{"compound": "ZnGa3ON3", "space_group": "P3m1", "method": "HSE06 with spin-orbit coupling where it matters, at 300 K", "electron density-of-states effective mass (HSE06) [mₑ]": 0.22}
{"compound": "NF3", "space_group": "Fd-3", "system": "(100) surface", "method": "r2SCAN+rVV10", "surface energy γ [J m-2]": 0.04}
{"compound": "CsCuPTe2Se", "space_group": "P2_1/c", "method": "DFT-r2SCAN", "formation energy from the elements [eV/atom]": -0.49}
{"compound": "CaY4As4Te", "space_group": "I4/m", "method": "DFT-r2SCAN", "formation energy from the elements [eV/atom]": -1.76}
{"compound": "CaV4O11 (calcium vanadium oxide)", "space_group": "Cmcm", "method": "DD-r2SCANH", "offset of the lowest direct gap above the band gap computed with DD-r²SCANH [eV]": 0.04}
{"compound": "moly disilicide", "space_group": "Cccm", "method": "DFT-r2SCAN", "formation energy from the elements [eV/atom]": -0.45, "measured": "MoSi2 (I4/mmm): formation enthalpy = -132 kJ/mol (298 K, Knudsen effusion)"}
{"compound": "In4S5 (indium sulfide)", "space_group": "P-3m1", "method": "r2SCAN+rVV10", "net magnetization [μ_B/atom]": 0.00}
{"compound": "Mo3Al2Ge4", "space_group": "C2", "method": "r2SCAN, with independent particles", "film k at 365 nm": 2.46, "optical constant n of the film at a wavelength of 365 nm": 3.88}
{"compound": "A7 elemental phosphorus", "method": "DFT-r2SCAN", "r2SCAN Fermi-surface spread of the superconducting gap Δk, including any spin-orbit correction [%]": 119, "clean-limit λL (r2SCAN, SOC-corrected where applicable) [nm]": 76, "clean-limit coherence length (r2SCAN, with any SOC correction) [nm]": 636, "λ × mean-squared phonon energy from r2SCAN (SOC correction included, if any) [meV²]": 367, "α²F-weighted log-average phonon energy from r2SCAN, including any correction for SOC [meV]": 21.1}
{"compound": "AlTiTaO6 (aluminum titanium tantalum oxide)", "space_group": "P4_2nm", "method": "DFT-r2SCAN", "theoretical band gap [eV]": 2.48}
{"compound": "Mg6ZrS8 (magnesium zirconium sulfide)", "space_group": "Fm-3m", "method": "DFT-HSE06", "net magnetization [μ_B/atom]": 0.00}
{"compound": "trigonal GST225", "method": "r2SCAN+D4", "calculated density [g/cm³]": 6.17, "energy relative to the most stable decomposition products [meV atom⁻¹]": 30, "density of states at the Fermi level [per eV per atom]": 0.05, "measured": "density = 6.441 g/cm³ (trigonal, X-ray density)"}
{"compound": "Ni4VO5 (nickel vanadium oxide)", "space_group": "I4/m", "system": "temperature: 300", "method": "Boltzmann equation in PET-OMat, on a structure that the potential relaxed and DFT didn't", "remark": "without scattering by spins", "directionally averaged lattice contribution to the thermal conductivity at 300 K (MLFF + BTE) [W/m·K]": 11.07, "lattice thermal conductivity along the most conductive direction at 300 K from the Boltzmann transport equation with a machine-learned potential [W/m·K]": 11.16, "lowest principal lattice thermal conductivity (LTC) at 300 K from a phonon BTE calculation with a machine learning potential (MLP) [W/m·K]": 10.90, "κph anisotropy ratio (max/min, 300 K, MLFF + BTE)": 1.02, "Tr(κL)/3 of the isotope-pure crystal at 300 K from the phonon Boltzmann equation with an ML interatomic potential [W/m·K]": 11.20, "lattice contribution to the a-axis thermal conductivity at 300 K (MLFF + BTE) [W/m·K]": 11.16}
{"compound": "BaAlGe3", "space_group": "I4mm", "system": "(100) surface", "method": "DFT-PBEsol", "surface energy γ [J m-2]": 0.58}
{"compound": "SrCaVMoO6", "space_group": "P2_1", "method": "DFT-r2SCAN", "maximum on-site magnetic moment [μB]": 1.36, "saturation magnetisation μ_0M_s [T]": 0.00, "spin polarization ratio at the Fermi energy (absolute value) [%]": 0.00, "lowest energy among non-FM spin configurations, referenced to FM [meV per magnetic atom]": -153}
{"compound": "Tb2Hf2O7", "space_group": "Fd-3m", "system": "(331) surface", "method": "DFT-r2SCAN", "surface energy γ [J m-2]": 1.34}
{"compound": "manganese tetraboride", "space_group": "P6_3/mmc", "method": "DFT-r2SCAN", "net magnetization [μ_B/atom]": 0.16}
{"compound": "GeICl", "space_group": "Pnma", "system": "carriers: electrons", "method": "HSE06 with spin-orbit coupling where it matters, over all directions", "average electron effective mass [mₑ]": 0.48}
{"compound": "SnMoO2 (tin molybdenum oxide)", "space_group": "C2/m", "method": "r2SCAN, from the optical spectrum", "Drude plasma frequency [eV]": 5.17}
{"compound": "Zn7Ga24O4N26", "space_group": "Imm2", "method": "DFT-r2SCAN", "bulk modulus K [GPa]": 93}
{"compound": "Ta3Mo5C4N4", "space_group": "Pmm2", "method": "DFT-r2SCAN", "formation energy from the elements [eV/atom]": -0.66}
{"compound": "NiBeSi (nickel beryllium silicide)", "space_group": "Pnma", "method": "DFT-r2SCAN", "lowest principal value of ρe-ph at 300 K from the r2SCAN functional [μΩ·cm]": 13.62, "resistivity anisotropy ρ_max/ρ_min (r2SCAN)": 1.47, "electrical resistivity due to phonon scattering at 77 K, calculated with Ziman's formula and the r2SCAN functional [μΩ·cm]": 1.58, "phonon-limited temperature coefficient of resistivity α (r2SCAN, 300 K) [% per K]": 0.415, "electron transport lifetime τtr at 300 K (Drude model, r2SCAN) [fs]": 21.0, "ħω_p (r²SCAN) [eV]": 3.81}
{"compound": "La14Ti12O45", "space_group": "P-3", "system": "(0001) surface", "method": "DFT-r2SCAN", "valence band maximum below the vacuum level [eV]": 5.21}
{"compound": "YSc(BO3)2", "space_group": "R-3", "method": "DFT-r2SCAN", "low-frequency dielectric constant": 12.8}